Simulation summary

Calculations on cubic pyrochlore Sc2Ge2O7 with r2SCAN meta-GGA yield an enthalpy of formation of -2.77 eV/atom.
With r2SCAN meta-GGA, we obtain for BiSc3Se2 (space group C2/c) an enthalpy of formation of -1.44 eV/atom.
With r²SCAN+rVV10, we obtain for monoclinic Cs2Tb6N2Te7 (space group C2/m) an enthalpy of formation of -1.77 eV/atom.
Calculations on Cu6Zn3Sn3Se4S8 (space group Cm) with r2SCAN meta-GGA yield an enthalpy of formation of -0.53 eV/atom.
Experimentally, Mg5Pd2 (P63/mmc) has a formation enthalpy of -328 kJ/mol, or -0.485 eV/atom (Mg5Pd2 intermetallic, 298 K, solution calorimetry in liquid Al). Calculations on hexagonal Mg5Pd2 (space group P63/mmc) with r2SCAN meta-GGA yield an enthalpy of formation of -0.47 eV/atom.
Calculations on orthorhombic Na2CoGeO4 (space group Pmn21) with r²SCAN+U yield an enthalpy of formation of -1.81 eV/atom.
Experimentally, In2Te3 (F-43m) has a formation enthalpy of -47 kcal/mol (298 K). Calculations on Bi2Te3-type In2Te3 with r²SCAN+rVV10 yield an enthalpy of formation of -0.37 eV/atom.
With GGA-PBEsol, we obtain for Cr2C (space group P-31m) an enthalpy of formation of -0.14 eV/atom.
Calculations on monoclinic TiTa3B4 (space group Cm) with r2SCAN meta-GGA yield an enthalpy of formation of -0.92 eV/atom.
Calculations on Cr5SiB2 (space group I4/mcm) with r2SCAN meta-GGA yield an enthalpy of formation of -0.27 eV/atom.
With r2SCAN meta-GGA, we obtain for orthorhombic LaMnSi2 (space group Cmcm) an enthalpy of formation of -0.66 eV/atom.
Calculations on YInO3 (space group P63cm) with r2SCAN meta-GGA yield an enthalpy of formation of -2.86 eV/atom.
Calculations on Mg2Cd3Se5 (space group Cmc21) with r²SCAN+rVV10 yield an enthalpy of formation of -1.02 eV/atom.
Calculations on In2GeSe (space group I-42d) with r²SCAN+rVV10 yield an enthalpy of formation of -0.31 eV/atom.
With r²SCAN0, we obtain for tetragonal Li2TiF6 (space group P42/mnm) an enthalpy of formation of -3.61 eV/atom.
Calculations on triclinic LiMgAlMo3O12 (space group P-1) with HSE06 hybrid DFT yield an enthalpy of formation of -2.29 eV/atom.